Formula & Space group & System & measured & Theory & Remark & Result \\
\hline
A15 Nb3Sb & - & uniaxial strain ∥ [001]: +2% & unstrained Nb3Sb (β-W, Pm-3n): density = 9.126 g/cm³ & r2SCAN meta-GGA & - & mass density 8.950 g/cm³; average nearest-neighbor distance ⟨d_NN⟩ 2.715 Å; minimum distance from Sb to its nearest neighbors 2.940 Å; maximum first-shell Sb–neighbour separation r_max 2.992 Å; average transverse strain -0.452 % \\
Sr2NiPt3Si4 & P-4m2 & - & - & r2SCAN meta-GGA & - & c33 169.3 GPa; c44 64.39 GPa; ν (Hill average) 0.334; longitudinal wave velocity of the polycrystalline aggregate 4.537 km s⁻¹; transverse wave speed c_T in a polycrystalline solid 2.264 km s⁻¹; Θ_D (elastic) 289.2 K \\
Hf9Ni11 & I4/m & pressure: 2 GPa & - & PET-OMAD-S (machine-learned potential) & - & volume per atom 15.0 A^3/atom \\
UFe2Si2 & I4/mmm & +2.25% biaxial strain in the (001) plane, other dimensions held & - & SevenNet-l3i5 (machine-learned potential) & - & strain energy per atom 17.93 meV per atom; direction-averaged in-plane stress σ_ip (positive for tension) 8.498 GPa \\
HfSnPt2S8 & C2/c & - & - & r2SCAN meta-GGA & - & calculated bandgap 1.09 eV \\
Rh3Cd2In & P4/mmm & - & - & HSE06 hybrid DFT & - & c33 201.7 GPa; c44 97.71 GPa; ν (Hill average) 0.311; longitudinal wave velocity of the polycrystalline aggregate 4.715 km s⁻¹; transverse wave speed c_T in a polycrystalline solid 2.469 km s⁻¹; Θ_D (elastic) 324.4 K \\
barium bismuth oxide & Pm-3m & - & BaBiO3 (C2/m): volume = 16.42 Å³/atom (diffraction) & DFT-LDA & - & volume per atom 16.0 A^3/atom \\
Mn2GaS4 & Fd-3m & - & - & r2SCAN meta-GGA & not the ground state & c44 46.03 GPa; max. atomic spin moment m_s 4.213 μ_B; ν (Hill average) 0.326; longitudinal wave velocity of the polycrystalline aggregate 5.806 km s⁻¹; transverse wave speed c_T in a polycrystalline solid 2.949 km s⁻¹; Θ_D (elastic) 368.6 K \\
MnCuCo4Sn2 & P4/mmm & -0.75% biaxial strain parallel to (001) & - & DFT (PBEsol) & - & volume per atom 12.7 A^3/atom \\
wolframite-type manganese(II) molybdate & - & lattice parameters set to MgMoO4 values & - & AM05 & - & max. atomic spin moment m_s 4.186 μ_B \\
In3Te4 & R-3m & +1.5% uniaxial strain along [0001] & - & r2SCAN+D3(BJ) & - & volume per atom 31.3 A^3/atom \\
C6H12Te2 & P-1 & - & - & r2SCAN+D3(BJ) & - & volume per atom 11.3 A^3/atom \\